Simulation summary

LDA run on trigonal bismuth monosulfide [#164], [1-100]–[0001] shear strain: +3.6% (remark: doubtful) finished: density of states within about 0.4 eV of the Fermi level = 0.153 states/eV per atom
r²SCAN run on tetragonal BaCoP2V [#119] finished: density of states within about 0.2 eV of the Fermi level = 0.567 states/eV per atom, spin polarisation near the Fermi level = -37.60 %, largest spin moment on one atom = 1.336 μB
WC run on tetrataenite (FeNi), +2.4% strain applied along the [001] axis finished: net magnetic moment = 1.55 μB per atom [experimental value: unstrained Fe0.5Ni0.5 (alloy, Fm-3m): saturation moment per atom 1.69 μB (experimental value quoted from Swartzendruber et al.)]
GGA-PBEsol run on Ba2VInAl2S8 [P-42m] finished: bulk modulus = 34 GPa
r2SCAN+D3(BJ) run on trigonal Pt4Se8TaTe2 [#156] finished: calculated band gap = 0.00 eV
WC run on ε-Cu3Sn [Pmmn], +1.2% uniaxial strain along [010] finished: density of states within about 0.2 eV of the Fermi level = 0.261 states/eV per atom
r2SCAN+D4 run on cubic AsCu3S4 [#215], +1% strain applied along the [001] axis finished: density of states within about 0.2 eV of the Fermi level = 0.274 states/eV per atom
HSE06 run on La2MnZnAs2S2 [P-4m2], +0.5% biaxial strain in the (100) plane finished: net magnetic moment = 0.00 μB per atom
GGA-PBEsol run on rhombohedral BaC2CoO6 [#166] finished: net magnetic moment = 0.30 μB per atom
r²SCAN run on monoclinic ordered SnS0.25Se0.75 [#12] finished: volume = 26.6 Å³ per atom
GGA-PBEsol run on tetragonal La2O2PdSb2Zn [#115] finished: volume = 20.5 Å³ per atom
r²SCAN run on tetragonal In3Mn2 [#83] (remark: not the ground state) finished: density of states within about 0.2 eV of the Fermi level = 0.512 states/eV per atom, spin polarisation near the Fermi level = -29.79 %, largest spin moment on one atom = 4.213 μB
rigid-ion Morse (force field) run on monoclinic BaMg2O7Si2 [#15], +3% (001) biaxial strain (remark: without LO-TO splitting) finished: highest zone-center phonon frequency = 940 cm⁻¹
LDA run on α-CF4 [C2/c], at 3 GPa finished: volume = 9.7 Å³ per atom [experimental value: CF4 (C2/c) at ambient pressure: volume 13.28 Å³/atom (diffraction)]
mBEEF run on rhombohedral F6InRh [#148] finished: hole mass (harmonic mean over directions) = 5.608 m_e
r²SCAN run on tetragonal B2CS [#122] finished: formation energy = -0.26 eV per atom